Simulation summary

Fe3Cr12S20 in P-1, triclinic / r2SCAN meta-GGA / volume per atom: 16.9 Å³ per atom
Sc4NbCo5 in P4/mmm, tetragonal / r2SCAN meta-GGA / volume per atom: 15.4 Å³ per atom
Cs3Cr2O8H in C2/m, monoclinic / r2SCAN meta-GGA / volume per atom: 19.0 Å³ per atom
NbCrGe in P-62m, hexagonal / r2SCAN meta-GGA / volume per atom: 15.5 Å³ per atom
C11H12OS2 in P-1, triclinic / r²SCAN+rVV10 / volume per atom: 9.6 Å³ per atom
Ta2Ru3Pd3 in Pmmm, orthorhombic / r2SCAN meta-GGA / volume per atom: 14.8 Å³ per atom
Ta4Mn3Co in Pmmm, orthorhombic / r2SCAN meta-GGA / volume per atom: 14.2 Å³ per atom
PuPtIn in P-62m / r2SCAN meta-GGA / volume per atom: 22.4 Å³ per atom
Ti3SeBr4Cl3 in P3 / r²SCAN+U+rVV10 / volume per atom: 25.7 Å³ per atom
C2H2Cu3I2N3 in P2/c / r²SCAN+rVV10 / volume per atom: 16.4 Å³ per atom [lab value: volume = 17.23 Å³/atom (90 K, diffraction)]
Ba3Fe3O8 in Amm2, orthorhombic / r²SCAN+U / volume per atom: 14.3 Å³ per atom
FrBaSbS4 in P21/m, monoclinic / r²SCAN+rVV10 / volume per atom: 33.4 Å³ per atom
Fe14CoZn in Cmmm, orthorhombic / r2SCAN meta-GGA / volume per atom: 11.7 Å³ per atom
NH4InI4 in I41/a, tetragonal / r²SCAN+rVV10 / volume per atom: 26.5 Å³ per atom
C8H10Cu2F4N4O2 in P21/c, monoclinic / r²SCAN+rVV10 / volume per atom: 9.0 Å³ per atom [lab value: volume = 9.54 Å³/atom (293 K, diffraction)]
SbBO3 in P21/c, monoclinic / r²SCAN+rVV10 / volume per atom: 13.0 Å³ per atom
ordered Hf0.5Zr4.5In in P4/mmm, tetragonal / r2SCAN meta-GGA / volume per atom: 22.7 Å³ per atom
Ni5Rh4Ir in C2/m / r2SCAN meta-GGA / volume per atom: 12.4 Å³ per atom
SrCaBiSbO6 in P222 / r2SCAN meta-GGA / volume per atom: 14.4 Å³ per atom
CrIr2 in Pnma, orthorhombic / r2SCAN meta-GGA / volume per atom: 13.6 Å³ per atom
Pu6VO12 in P-1, triclinic / r²SCAN+U / volume per atom: 14.3 Å³ per atom
Ag6AlSb in P4/mmm, tetragonal / r2SCAN meta-GGA / volume per atom: 18.0 Å³ per atom
VCo4Ge2 in R-3m, rhombohedral / r2SCAN meta-GGA / volume per atom: 12.5 Å³ per atom
ScTaFe4 in F-43m, cubic / r2SCAN meta-GGA / volume per atom: 13.9 Å³ per atom
In6MoO12 in R-3, rhombohedral / r2SCAN meta-GGA / volume per atom: 12.3 Å³ per atom
Ag7Au3Sb in P3m1, trigonal / r2SCAN meta-GGA / volume per atom: 19.0 Å³ per atom
MgRh14Cu in P4/mmm, tetragonal / r2SCAN meta-GGA / volume per atom: 13.7 Å³ per atom
Cu11Mn13O32 in C2/m, monoclinic / r²SCAN+U / volume per atom: 10.3 Å³ per atom
NiPt3B2 in Pm, monoclinic / r2SCAN meta-GGA / volume per atom: 12.2 Å³ per atom
CsTlHgBr4 in P21/m / r²SCAN+rVV10 / volume per atom: 35.4 Å³ per atom
YbNiIn4 in Cmcm, orthorhombic / r2SCAN meta-GGA / volume per atom: 21.9 Å³ per atom [lab value: volume = 22.15 Å³/atom (diffraction)]
NaCaLaF6 in P3, trigonal / r2SCAN meta-GGA / volume per atom: 13.3 Å³ per atom